LiInS2 (space group Pna21) was studied in PBE0, where its theoretical direct band gap equals 4.03 eV. In the lab, LiInS2 (Pna21) shows a band gap of 3.6 eV.

As2Fe2Sr (space group I4/mmm) was studied in PBE+U, where its theoretical direct band gap equals 0.40 eV.

Within r2SCAN+D3, alpha-FeLiO4P (remark: D3 may have made this false) is found to have a theoretical direct band gap of 1.37 eV.

CsSe3YZn (space group Cmcm) (based on the r²SCAN-rVV10 crystal structure) was studied in DD-RSH-CAM with spin-orbit coupling, where its theoretical direct band gap equals 3.70 eV. Experiment gives CsSe3YZn (Cmcm) a band gap of 2.29 eV (orthorhombic, single crystal, (001) face).

defect chalcopyrite CdIn2Te4 (space group I-4) was studied in HSEsol, where its theoretical direct band gap equals 1.65 eV. As measured, it has a smallest direct gap of 1.25 eV (293 K, unpolarized, optical absorption).

Within evGW0, K2AgVS4 (space group Fddd) (on the r2SCAN+rVV10 structure) is found to have a theoretical direct band gap of 3.15 eV.

Within HSEsol, fluorapatite (Ca5FO12P3) is found to have a theoretical direct band gap of 7.54 eV.

GeS3Sn (space group P21/c) (based on the r²SCAN-rVV10 crystal structure) was studied in G₀W₀@r2SCAN, plus r2SCAN's shift by spin-orbit coupling, where its theoretical direct band gap equals 2.69 eV. As measured, it has a band gap of 2.23 eV.

spinel Mn2O4Zn was studied in r2SCAN+D4, where its theoretical direct band gap equals 1.50 eV. As measured, Mn2O4Zn (I41/amd) has a band gap of 1.7 eV (spinel, p-type).

Within G₀W₀@r2SCAN, CdSb (space group Pbca) (based on the r²SCAN-rVV10 crystal structure) is found to have a theoretical direct band gap of 0.73 eV.

Within r2SCANh, KLuO8W2 (space group C2/c) is found to have a theoretical direct band gap of 4.92 eV.

Within r2SCAN0, Cs2MgSe8Sn3 (space group P212121) (based on the r²SCAN-rVV10 crystal structure) is found to have a theoretical direct band gap of 3.03 eV. In experiments on it, the band gap is 1.92 eV (orthorhombic).

Within PBE+D3, I3KO13V2 (space group Ima2) is found to have a theoretical direct band gap of 1.48 eV.

Within HSE06, Cs2PdSe8 (space group I41/acd) (based on the r²SCAN-rVV10 crystal structure) is found to have a theoretical direct band gap of 2.05 eV.

S3Zr (space group P21/m) was studied in r2SCAN+rVV10, where its theoretical direct band gap equals 1.53 eV. In the lab, it shows a smallest direct gap of 2.57 eV (ZrSe3 type, single crystal, E perpendicular to b, optical absorption).

cerussite (PbCO3) (space group Pnma) was studied in B3LYP, where its theoretical direct band gap equals 5.30 eV. Experimentally, it has a band gap of 4.4 eV.

Within PBE, demicheleite-(Br) (BiBrS) (space group Pnma) (remark: it relaxed far from the starting structure) is found to have a theoretical direct band gap of 1.86 eV. Measurements on BiBrS (Pnma) find a smallest direct gap of 1.97 eV (nanostructure, diffuse reflectance).

Within vdW-DF-cx, monoclinic GeP (space group C2/m) is found to have a theoretical direct band gap of 0.41 eV. In experiments on it, the band gap is 0.9 eV.

scheelite-type BaO4W (space group I41/a) was studied in HSE06+D3, where its theoretical direct band gap equals 6.48 eV.

BaMn2As2 (space group I4/mmm) was studied in r²SCAN, where its theoretical direct band gap equals 0.79 eV.

Within r2SCANh, PbFeO(BO3) (space group Pnma) is found to have a theoretical direct band gap of 3.05 eV.

Within PBE0, InAlP2 (space group I-42d) (on the r2SCAN structure) is found to have a theoretical direct band gap of 3.01 eV. As measured, In0.5Al0.5P (zincblende random alloy, F-43m) has a smallest direct gap of 2.6 eV (film, low-temperature optical absorption).

BiISe (space group Pnma) was studied in B3LYP (remark: it relaxed far from the starting structure), where its theoretical direct band gap equals 2.71 eV. Measurements on BiISe (Pnma) find a smallest direct gap of 1.39 eV (film, room-temperature photoluminescence peak).

Within PBEsol-1/2, CuLa3O2S3 (space group Pnma) (r2SCAN-optimized structure) is found to have a theoretical direct band gap of 2.17 eV.